Calculated properties

| compound | case | functional | cell volume per atom [Å³ per atom] | experimental value |
|---|---|---|---|---|
| w-BN | biaxial ε_∥ = +1.6%, (11-20) plane | DFT (PBE) | 6.1 | unstrained BN (F-43m): volume 5.91 Å³/atom (diffraction) |